Computed values

- KAgSnCl6 (P312): PET-OMat-S (machine-learned potential) C44 4.69 GPa, Hill-averaged Poisson ratio 0.361, longitudinal sound velocity vl (polycrystalline) 2.563 km s⁻¹, polycrystalline transverse sound velocity 1.194 km s⁻¹, Debye temperature from elastic wave velocities 126.8 K
- Ag2ScInBr6 (R3): PET-MAD-S 1.6 (machine-learned potential) C44 6.83 GPa, Hill-averaged Poisson ratio 0.389, longitudinal sound velocity vl (polycrystalline) 2.763 km s⁻¹, polycrystalline transverse sound velocity 1.180 km s⁻¹, Debye temperature from elastic wave velocities 128.0 K
- Hf3NbC2Si2 (P3m1): PET-OMat-S (machine-learned potential) C44 131.4 GPa, Hill-averaged Poisson ratio 0.252, longitudinal sound velocity vl (polycrystalline) 5.615 km s⁻¹, polycrystalline transverse sound velocity 3.233 km s⁻¹, Debye temperature from elastic wave velocities 431.6 K
- TiNb3 (Fm-3m): GGA-PBEsol C44 16.98 GPa, unscreened plasma energy averaged over polarisation directions 7.845 eV, orientation-averaged ρλ product 3.970 10⁻¹⁶ Ω m², Hill-averaged Poisson ratio 0.427, longitudinal sound velocity vl (polycrystalline) 4.994 km s⁻¹, polycrystalline transverse sound velocity 1.782 km s⁻¹
- Cs2B2ZrO6 (R-3m): MACE-MPA-0 (machine-learned potential) C44 8.64 GPa, Hill-averaged Poisson ratio 0.232, longitudinal sound velocity vl (polycrystalline) 4.059 km s⁻¹, polycrystalline transverse sound velocity 2.399 km s⁻¹, Debye temperature from elastic wave velocities 303.0 K
- NbAu (P4/mmm): PET-OMat-S (machine-learned potential) C44 106.5 GPa, Hill-averaged Poisson ratio 0.324, longitudinal sound velocity vl (polycrystalline) 4.441 km s⁻¹, polycrystalline transverse sound velocity 2.268 km s⁻¹, Debye temperature from elastic wave velocities 290.1 K
- YMn2Ga2 (I4/mmm): PET-OMat-S (machine-learned potential) (remark: not the ground state) C44 61.14 GPa, Hill-averaged Poisson ratio 0.291
- Ba6MoWO12 (R-3): GGA-PBEsol C44 18.21 GPa, ω_max(Γ) of the simulation cell 754.9 cm⁻¹, Ba3MoO6–Ba3WO6 mixing energy (R-3 endmembers as reference) 0.933 meV/atom, Hill-averaged Poisson ratio 0.379, longitudinal sound velocity vl (polycrystalline) 4.474 km s⁻¹, polycrystalline transverse sound velocity 1.975 km s⁻¹
- Ta2Nb2CN (P-3m1): PET-MAD-S 1.6 (machine-learned potential) C44 53.03 GPa, Hill-averaged Poisson ratio 0.353, longitudinal sound velocity vl (polycrystalline) 5.338 km s⁻¹, polycrystalline transverse sound velocity 2.544 km s⁻¹, Debye temperature from elastic wave velocities 355.5 K
- TiCu2 (P6/mmm): PET-OMAD-S (machine-learned potential) C44 30.38 GPa, Hill-averaged Poisson ratio 0.329, longitudinal sound velocity vl (polycrystalline) 5.213 km s⁻¹, polycrystalline transverse sound velocity 2.630 km s⁻¹, Debye temperature from elastic wave velocities 376.0 K
- Mn2YBiO6 (R3): PET-OMat-S (machine-learned potential) C44 59.80 GPa, Hill-averaged Poisson ratio 0.283, longitudinal sound velocity vl (polycrystalline) 5.294 km s⁻¹, polycrystalline transverse sound velocity 2.914 km s⁻¹, Debye temperature from elastic wave velocities 416.9 K
- WPtRh (I4mm): MACE-MPA-0 (machine-learned potential) C44 132.8 GPa, Hill-averaged Poisson ratio 0.299, longitudinal sound velocity vl (polycrystalline) 5.029 km s⁻¹, polycrystalline transverse sound velocity 2.693 km s⁻¹, Debye temperature from elastic wave velocities 360.1 K
- CsErTe2 (R-3m): MACE-MPA-0 (machine-learned potential) (remark: not the ground state) C44 14.52 GPa, Hill-averaged Poisson ratio 0.252, longitudinal sound velocity vl (polycrystalline) 2.812 km s⁻¹, polycrystalline transverse sound velocity 1.620 km s⁻¹, Debye temperature from elastic wave velocities 156.9 K
- Cs2ZnGeTe4 (I-42m): PET-OMat-S (machine-learned potential) C44 5.48 GPa, Hill-averaged Poisson ratio 0.286, longitudinal sound velocity vl (polycrystalline) 2.307 km s⁻¹, polycrystalline transverse sound velocity 1.262 km s⁻¹, Debye temperature from elastic wave velocities 123.3 K
- Hf2PtS4Se2 (P3m1): PET-OMat-S+D3(BJ) (machine-learned potential) C44 16.72 GPa, Hill-averaged Poisson ratio 0.223
- CaAl2P2 (R-3m): PET-OMAD-S (machine-learned potential) C44 40.64 GPa, Hill-averaged Poisson ratio 0.230, longitudinal sound velocity vl (polycrystalline) 7.184 km s⁻¹, polycrystalline transverse sound velocity 4.256 km s⁻¹, Debye temperature from elastic wave velocities 509.2 K
- Mg5S4Se (R3m): MACE-MPA-0 (machine-learned potential) C44 15.70 GPa, Hill-averaged Poisson ratio 0.347, longitudinal sound velocity vl (polycrystalline) 5.904 km s⁻¹, polycrystalline transverse sound velocity 2.857 km s⁻¹, Debye temperature from elastic wave velocities 331.2 K
- TePBr (P3m1): PET-OMat-S+D3(BJ) (machine-learned potential) C44 12.13 GPa, Hill-averaged Poisson ratio 0.298
- V2WTi2 (R-3m): SevenNet-l3i5 (machine-learned potential) C44 36.43 GPa, Hill-averaged Poisson ratio 0.426, longitudinal sound velocity vl (polycrystalline) 5.007 km s⁻¹, polycrystalline transverse sound velocity 1.794 km s⁻¹, Debye temperature from elastic wave velocities 244.6 K
- Ni2Si3 (P63/mmc): PET-OMAD-S (machine-learned potential) C44 87.95 GPa, Hill-averaged Poisson ratio 0.306, longitudinal sound velocity vl (polycrystalline) 7.007 km s⁻¹, polycrystalline transverse sound velocity 3.705 km s⁻¹, Debye temperature from elastic wave velocities 528.0 K
- Ba2OsBiO6 (R-3): GGA-PBEsol (remark: not the ground state; doubtful: two programs disagree under PBEsol) C44 30.06 GPa
- LiZrBi (P4/nmm): MACE-MPA-0 (machine-learned potential) C44 9.61 GPa, Hill-averaged Poisson ratio 0.279, longitudinal sound velocity vl (polycrystalline) 2.717 km s⁻¹, polycrystalline transverse sound velocity 1.505 km s⁻¹, Debye temperature from elastic wave velocities 171.9 K
- Ta2AlB (P63/mmc): PET-OMat-S (machine-learned potential) C44 136.7 GPa, Hill-averaged Poisson ratio 0.234, longitudinal sound velocity vl (polycrystalline) 5.338 km s⁻¹, polycrystalline transverse sound velocity 3.145 km s⁻¹, Debye temperature from elastic wave velocities 418.2 K
- LaRhP (P63/mmc): GGA-PBEsol C44 36.84 GPa, unscreened plasma energy averaged over polarisation directions 4.501 eV, Drude plasma frequency for light polarized in the basal plane 5.224 eV, bare c-axis plasma frequency ωp,c 2.489 eV, orientation-averaged ρλ product 11.57 10⁻¹⁶ Ω m², bulk resistivity × MFP, basal plane 9.360 10⁻¹⁶ Ω m²
- AuNi5Sn2 (I4/mmm): GGA-PBEsol C44 94.69 GPa, Hill-averaged Poisson ratio 0.333, longitudinal sound velocity vl (polycrystalline) 4.910 km s⁻¹, polycrystalline transverse sound velocity 2.457 km s⁻¹, Debye temperature from elastic wave velocities 345.3 K
- Pb2CdSnS4 (R-3m): PET-OMat-S (machine-learned potential) C44 27.57 GPa, Hill-averaged Poisson ratio 0.336, longitudinal sound velocity vl (polycrystalline) 3.603 km s⁻¹, polycrystalline transverse sound velocity 1.792 km s⁻¹, Debye temperature from elastic wave velocities 205.1 K
- MoGa2Al (I4/mmm): HSE C44 78.31 GPa
- tellurium (Te) (P3121): PET-OMAD-S (machine-learned potential) C44 45.64 GPa, Hill-averaged Poisson ratio 0.187, longitudinal sound velocity vl (polycrystalline) 3.207 km s⁻¹, polycrystalline transverse sound velocity 1.990 km s⁻¹, Debye temperature from elastic wave velocities 206.1 K [experiment: C44 30.9 GPa (at room temperature, on a single crystal), Poisson's ratio 0.33 (hexagonal), longitudinal speed of sound 2.61 km/s (hexagonal, 293 K), transverse speed of sound 1.41 km/s (polycrystal, 98% dense, ultrasonic pulse-echo), Debye temperature 152 K (compiled low-temperature limit)]
- Sc2ZnAl3 (R-3m): MACE-MPA-0 (machine-learned potential) C44 64.63 GPa, Hill-averaged Poisson ratio 0.211, longitudinal sound velocity vl (polycrystalline) 7.021 km s⁻¹, polycrystalline transverse sound velocity 4.249 km s⁻¹, Debye temperature from elastic wave velocities 535.1 K
- Ti2V3Pd (R-3m): MACE-MPA-0 (machine-learned potential) C44 54.46 GPa, Hill-averaged Poisson ratio 0.369, longitudinal sound velocity vl (polycrystalline) 5.967 km s⁻¹, polycrystalline transverse sound velocity 2.719 km s⁻¹, Debye temperature from elastic wave velocities 368.9 K
- Mg5HgO6 (P-6m2): SevenNet-0 (machine-learned potential) C44 58.32 GPa, Hill-averaged Poisson ratio 0.361
- Mg3PtCu2 (P4/mmm): MACE-MPA-0 (machine-learned potential) (remark: doubtful: the cell is unstable against strain in DFT) C44 58.77 GPa, Hill-averaged Poisson ratio 0.338